Computed values

| compound | symmetry | system | method | remark | result | observed |
|---|---|---|---|---|---|---|
| LaFe₂Ga | No. 194 | - | r²SCAN | doubtful: two programs disagree under PBEsol | mean distance to the nearest neighbour 2.578 Å; lattice constant a 4.276 Å; lattice constant c 10.02 Å; mean distance from the Ga site to its 6 nearest neighbours 2.491 Å | - |
| CsKAs₃ | No. 69 | - | GGA-PBEsol | doubtful: the gap is so narrow that the bands may be crossed or inverted | calculated band gap 0.1 eV | - |
| B₈AsP₃Sb₄ | No. 5 | - | SOGGA11 | doubtful: it includes the strain energy of another functional's geometry | formation energy 0.1 eV/atom | - |
| MgAl₂SnO₆ | No. 164 | - | RPA@r2SCAN | - | formation energy -2.7 eV/atom | - |
| CaAg6Si2 | P4/mmm | - | PET-OMAD-S (machine-learned potential) | - | elastic constant C44 47.18 GPa; Poisson's ratio (Hill average) 0.353; longitudinal speed of sound in a polycrystal 4.164 km/s; transverse speed of sound in a polycrystal 1.985 km/s; elastic Debye temperature 255.1 K | - |
| Cs2AgAuCl6 | I4/mmm | +1.6% uniaxial strain along [001] | GGA-PBEsol | - | mean electron effective mass 0.29 m_e | - |
| AlSBr | No. 160 | - | G0W0+BSE | - | binding energy of the lowest direct exciton 0.406 eV; energy of the lowest bright exciton 4.503 eV; refractive index at 589 nm with excitons 1.981 | - |
| Al₂CuAgO₄ | No. 187 | - | r²SCAN | - | lattice constant a 2.863 Å; lattice constant c 11.78 Å; density 5.747 g/cm³; mean distance to the nearest neighbour 1.918 Å | - |
| CaAgAs₂ | No. 129 | - | GGA-PBEsol | - | lowest optical phonon at the zone centre (negative if imaginary) -214.9 cm⁻¹ | - |
| Sr₂Ca₂PBiO | No. 107 | - | SevenNet-0+D3(BJ) (machine-learned potential) | without LO-TO splitting | highest zone-center phonon frequency 267 cm-1 | - |
| Cs₃RbSe₂ | No. 115 | - | DFT-LDA | - | lowest optical phonon at the zone centre (negative if imaginary) 36.20 cm⁻¹ | - |
| SrPbO3 | R-3c | on the lattice of SrTiO3 | MS-B86bl | - | calculated band gap 1.2 eV | unstrained SrPbO3 (Pnma): band gap 1.76 eV (optical) |
| SrMgAg₂Ga₂ | No. 164 | - | SCAN | - | density of states within about 0.2 eV of the Fermi level 0.368 states/eV per atom | - |
| Zn₂Hg₂SSe₃ | No. 156 | (0001)-plane biaxial strain: +2.4% | DFT-LDA | - | energy relative to the unstrained cell 8.474 meV/atom; mean in-plane stress, positive in tension 2.420 GPa | - |
| A15 V₃Co | - | (110)-plane biaxial strain: +2% | r²SCAN | - | density of states within about 0.2 eV of the Fermi level 0.680 states/eV per atom; energy relative to the unstrained cell 11.91 meV/atom; mean in-plane stress, positive in tension 7.500 GPa | - |
| Y₄Hf₃ | No. 139 | - | GGA-PBEsol | - | lowest optical phonon at the zone centre (negative if imaginary) 31.29 cm⁻¹ | - |